According to DFT-LDA, simple cubic arsenic has a volume per atom of 19.8 Å3/atom. In the lab, As (R-3m) shows a volume of 21.53 Å³/atom (diffraction).
According to DFT (PBE), L12 ScPt₃ (Pm3̄m, no. 221) has a volume per atom of 16.1 Å3/atom. When it is measured, the volume is 15.50 Å³/atom (diffraction).
At the PBE+D3(BJ) level, In₂TeSe (Cm, no. 8) (-2.4% uniaxial strain along [100]) shows a volume per atom of 32.0 Å3/atom.
According to r2SCAN meta-GGA, Sr2NiWO6 (I4/m) (remark: not the ground state) has a volume per atom of 12.2 Å3/atom. Experimentally, Sr2NiWO6 (I4/m) has a volume of 12.22 Å³/atom (diffraction).
At the DFT (PBE) level, silicon(IV) oxide (P6₃22, no. 182) shows a volume per atom of 16.2 Å3/atom. As measured, SiO2 (P3221) has a volume of 12.57 Å³/atom (diffraction).
At the optB88-vdW level, WReS₂Te₂ (P6̄m2, no. 187) shows a volume per atom of 22.6 Å3/atom.
According to PET-OMat-S (machine-learned potential), SiGe₃O₈ (Immm, no. 71) (at 1.5 GPa) has a volume per atom of 9.3 Å3/atom.
According to DFT (PBEsol), Sr4ZrTi3O12 (Pmmm) has a volume per atom of 12.4 Å3/atom.